HSEsol run on triclinic CsIn2NbSe6 [#1] finished: calculated energy band gap = 2.09 eV
DFT (r2SCAN) run on orthorhombic Rb2K5Br7 [#71] finished: mass density = 2.72 g/cm^3, energy relative to the most stable decomposition products = 33 meV per atom, crystal binding energy relative to isolated atoms = 3.03 eV per atom
DFT (r2SCAN) run on Ti2SnB [P-6m2] finished: formation energy per atom = -0.26 eV per atom
r²SCAN+U run on monoclinic Y2VO5 [#15] finished: formation energy per atom = -3.40 eV per atom
DFT (PBE) run on YNi2Ge2 [I4/mmm], no spin finished: compression modulus = 119 GPa
the RPA on formation and cohesion (on PBEsol's orbitals) run on C40 NbSi2 [P6222] finished: ΔEf^RPA = -0.53 eV per atom; vs measured: formation enthalpy -32.1 kcal/mol (298 K)
DFT (r2SCAN) run on La2CoCrO6 [P21/c] finished: average volume per atom = 11.4 Å3/atom
r²SCAN+U run on Mn2OCl2 [I-4m2] finished: net spin moment = 0.00 μ_B/atom
DFT (r2SCAN) run on tetragonal NaGaSn2S6 [#122] finished: average volume per atom = 27.3 Å3/atom
r²SCAN with independent particles and HSE06's gap, at 589 nm run on monoclinic yttrium niobate (YNbO4) [#13], gap: HSE06, wavelength: 589, thickness: 500 finished: refractive index n at 589 nm (below the direct band gap) = 2.15, refractive-index anisotropy Δn at 589 nm (when below the direct energy gap) = 0.137
G0W0@r²SCAN run on spinel magnesium scandium selenide [#227], gap: G0W0, wavelength: 480, thickness: 500 finished: calculated G0W0 band gap used for the scissor correction of the spectrum = 2.71 eV; vs measured: optical gap 2.3 eV (a weak edge, below a stronger one near 2.8 eV, at 295 K, from a Tauc plot of absorption, on a powder)
DFT (r2SCAN) run on tetragonal Mg2Ru4SnSb [#123] finished: average volume per atom = 15.4 Å3/atom
HSE06+D3 run on monoclinic Mo2(OH)Cl5 [#6] finished: calculated minimum direct band gap = 2.97 eV, mass density = 3.46 g/cm^3
DFT (r2SCAN) run on natrojarosite (NaFe3(SO4)2(OH)6) (remark: the magnetic order is undecided) finished: net spin moment = 0.19 μ_B/atom
DFT (r2SCAN) run on triclinic Cs2RbAs7 [#1] finished: formation energy per atom = -0.45 eV per atom
DFT (r2SCAN) run on hexagonal Sc2CuAl3 [#194] finished: mass density = 3.81 g/cm^3, energy relative to the most stable decomposition products = 0 meV per atom, crystal binding energy relative to isolated atoms = 4.30 eV per atom, density of states at the Fermi energy = 0.66 per eV per atom
r²SCAN+rVV10 run on monoclinic cesium lead chloride (CsPbCl3) [#15] finished: average volume per atom = 35.7 Å3/atom; vs measured: CsPbCl3 (Pm-3m): volume 35.22 Å³/atom (diffraction)
hybrid DFT (HSE06) run on Rb3AgO [Pm-3m] finished: formation energy per atom = -0.48 eV per atom
r²SCAN+rVV10 run on 1T-manganese dioxide [#164] finished: lowest energy among non-FM spin configurations, referenced to FM = -1 meV per magnetic atom
r²SCAN+D4 run on B2 mercury telluride finished: mass density = 10.19 g/cm^3, energy relative to the most stable decomposition products = 444 meV per atom, density of states at the Fermi energy = 0.74 per eV per atom; vs measured: HgTe (F-43m): density 8.17 g/cm³
DFT (r2SCAN) run on cubic Rb2HgPtF6 [#225] finished: mass density = 5.51 g/cm^3, energy relative to the most stable decomposition products = 133 meV per atom, crystal binding energy relative to isolated atoms = 3.33 eV per atom
r²SCAN+rVV10 run on orthorhombic Tl2MgBr4 [#65] finished: formation energy per atom = -1.21 eV per atom
DFT (r2SCAN) run on Cu4TiTe4 [P-42m] finished: mass density = 6.19 g/cm^3, energy relative to the most stable decomposition products = 24 meV per atom, crystal binding energy relative to isolated atoms = 3.59 eV per atom
DFT (r2SCAN) run on K2CoF5 [P4/mmm] finished: calculated energy band gap = 1.06 eV